Compound & Space group & Functional & Volume [Å3/atom] & lab value \\
\hline
PbTlI$_{3}$ & Pm$\bar{3}$m & PBE & 50.9 & PbTlI3 (Cmcm): volume 40.81 Å³/atom (diffraction) \\